Computed values

PBE gives GaAl5PAs5 in Pm an electron effective mass m* of 0.33 m0. HSE06@PBE gives the (100) facet of rutile-type silicon dioxide (8.4 Å film) a calculated min. direct gap of 6.546 eV. As measured, bulk SiO2 (P42/mnm) has an optical gap of 8.75 eV (single crystal, 290 K, optical absorption threshold). PBEsol gives the (0001) facet of Mn3 Pt1 in P6₃/mmc, hexagonal (6.0 Å film) (remark: doubtful) a calculated Eg of 0.0 eV. In the lab, bulk Mn3 Pt1 (cubic L1_2, Pm-3m) shows a band gap of 0 eV (metallic, no gap). PBEsol gives O on the N site (ON) (next to 4 Hf, 1 Ti and 1 Zr) in Hf2 N4 Ti1 Zr1 in Cmmm, orthorhombic (25% O) a DOS near EF (about ±0.4 eV) of 0.373 states/eV per atom. PBEsol gives Cd1 Hg3 Te4 in P4̄3m, cubic a theoretical density of 7.384 g/cc, a mean nearest-neighbour distance of 2.815 angstrom, a length of lattice vector a of 6.506 angstrom, a mean bond length at the Hg site for 4-fold coordination of 2.819 angstrom and a mean bond length at the Cd site for 4-fold coordination of 2.812 angstrom. PBE predicts that Al1 As1 In1 Sb1 in R3m, rhombohedral has a length of lattice vector a of 4.396 angstrom and a lattice parameter c of 21.41 angstrom. HSE06 predicts that Fe1 Mn1 S1 Se1 in R3m, rhombohedral has a maximum local spin moment of 4.127 μB. HSE06 predicts that a slab cut parallel to the (010) plane of cadmium orthostannate (Cd₂SnO₄) (about 10 Å thick, with Mg for the outermost Cd) has a calculated Eg of 2.8 eV. MACE-MPA-0 (machine-learned potential) gives Pt1 Sb3 Sr1 in Fmm2, orthorhombic a largest normal-mode wavenumber at the simulation cell's Brillouin-zone center of 139.7 cm-1. PBE gives Cr substituting for Re in Ti2ReRu in Fm-3m (1 in 8) a DOS near EF (about ±0.4 eV) of 0.605 states/eV per atom, a spin polarization around the Fermi energy of -6.95 %, a net spin magnetic moment per cell of 3.122 μB and a maximum local spin moment of 2.496 μB. HSE06+D3(BJ) gives a slab cut parallel to the (110) plane of aluminium arsenide (AlAs) (about 10 Å thick) a calculated Eg of 1.4 eV. PBEsol predicts that a slab cut parallel to the (100) plane of Ca3 Hg2 (about 8 Å thick, with Tl for the outermost Hg) has a mean nearest-neighbour distance of 3.137 angstrom, a distance between the outermost atomic planes of 6.735 angstrom and a shortest interatomic distance between a substituted site and the remainder of the film of 3.138 angstrom. PBEsol gives the (110) facet of Pb1 Sn4 Te5 in I4/mmm, tetragonal (6.4 Å film) a calculated Eg of 0.6 eV. MACE-MPA-0 (machine-learned potential) predicts that the (010) surface of Al2Se3 in Cc (6.7 Å film) has a surface formation energy of 0.1 J m⁻². r²SCAN predicts that Sb on the Te site (SbTe) in Ge1 S1 Sn1 Te1 in R3m, rhombohedral (1 in 7) has a calculated largest energy gap near the Fermi level of 0.307 eV and a calculated highest occupied to lowest unoccupied eigenvalue gap of 0.000 eV. r²SCAN predicts that Cd1 S1 Se1 Te2 Zn3 in Cm, monoclinic has a ΔHf of -0.7 eV atom⁻¹. PET-OMat-S (machine-learned potential) predicts that W2Mo3 in Fmmm has a V/N of 16 Å³ per atom. PBE gives a neutral P vacancy in zinc-blende InP in F-43m (32-atom cell) an average outward displacement of the defect's nearest neighbors of -0.212 angstrom and a maximum host-atom displacement of 0.212 angstrom. PBE0@PBE gives zinc-blende aluminium phosphide a calculated largest energy gap near the Fermi level of 2.914 eV and a calculated highest occupied to lowest unoccupied eigenvalue gap of 2.914 eV. In experiments on it, the band gap is 2.45 eV (300 K, indirect absorption edge). PBEsol predicts that the (001) facet of elemental iron (Fe) in Fm3̄m, cubic (5.1 Å film) (remark: doubtful) has a surface formation energy of 3.9 J m⁻². In the lab, Fe (δ, Im-3m) shows a mean surface energy of 2.22 J/m² (high temperature, printed temperature unit doubtful). HSE06 predicts that P substituting for S in W2SSeTe2 in P3m1 (1 in 4) (remark: doubtful) has a net spin magnetic moment per cell of 0.500 μB and a maximum local spin moment of 0.103 μB. PBEsol gives Al on the Si site (Al_Si) in Pt1 Si1 V1 in F4̄3m, cubic (12.5% Al) a length of lattice vector a of 5.766 angstrom, an average distance from the impurity site to the 4 nearest atoms of 2.537 angstrom and a lattice volume change on a per-atom basis of 0.364 %. vdW-DF predicts that the (0001) facet of ilmenite-type LN (18.5 Å film) has a conduction band minimum below the vacuum level of 2.8 eV. In experiments on LiNbO3 (R3c), the electron affinity is 1.5 eV. PET-OMat-S (machine-learned potential) predicts that Cd on the Cr site (CdCr) in Al1 Cr4 Cu1 S8 in I4̄m2, tetragonal (1 in 8) has a ΔE_sub of 1.6 eV. HSE06@PBE predicts that beta-Si3N4 in P63/m has a calculated min. direct gap of 6.033 eV. When Si3N4 (c (cubic), Fd-3m) is measured, the band gap is 4.8 eV. PBE+rVV10L gives a slab cut parallel to the (111) plane of cobalt metal (Co) (about 8 Å thick, with Ni for the outermost Co) a WF of 5.0 eV. PBE gives the (001) facet of C3 Ta2 Zr1 in Immm, orthorhombic (19.3 Å film) a WF of 4.3 eV. PET-MAD-S 1.6 (machine-learned potential) gives a neutral vacancy on the N sublattice (VN) (next to 1 Nb and 5 Ti) in N5 Nb1 Ti4 in C2/m, monoclinic (30-atom cell, from the pure elements) a formation energy of 2.3 eV. PBE predicts that Ga1 O3 Ti1 in R3c, rhombohedral has a total magnetic moment per atom of 0.2 Bohr magnetons per atom. WC predicts that aluminium antimonide (AlSb) has a calculated min. direct gap of 1.435 eV. When it is measured, the smallest direct gap is 2.21 eV (298 K). PBEsol gives the (010) facet of Ge1 Pd1 Pt1 Si1 in Pmc2₁, orthorhombic (6.1 Å film) a surface formation energy of 1.8 J m⁻². HSE06@PBE gives Ge substituting for Sb in PbSb2O3S3 in Cm (1 in 6) (remark: doubtful) a calculated largest energy gap near the Fermi level of 1.255 eV.